DFT results

crystal; space group; system; theory; result; experiment
half-Heusler FeSbTa; -; +0.8% biaxial strain parallel to (111); DFT-PBEsol; "lowest zone-centre optic mode frequency (negative when imaginary) 180.2 1/cm; mean phonon thermal conductivity κ_ph at a temperature of 300 K 27.43 W/m·K; phonon thermal conductivity κ_ph in the plane normal to c at 300 K 27.51 W/m·K; phonon thermal conductivity along the c-axis at 300 K 27.28 W/m·K; average κ_L at 300 K (isotopically pure) 27.65 W/m·K"; unstrained FeSbTa (F-43m): thermal conductivity 8.8 W/(m K) (polycrystal, 295 K, laser flash)
Au4In2La5Y; I4mm; lattice fixed to that of La5YAu4Ag2; DFT-r2SCAN; lowest zone-centre optic mode frequency (negative when imaginary) 23.52 1/cm; -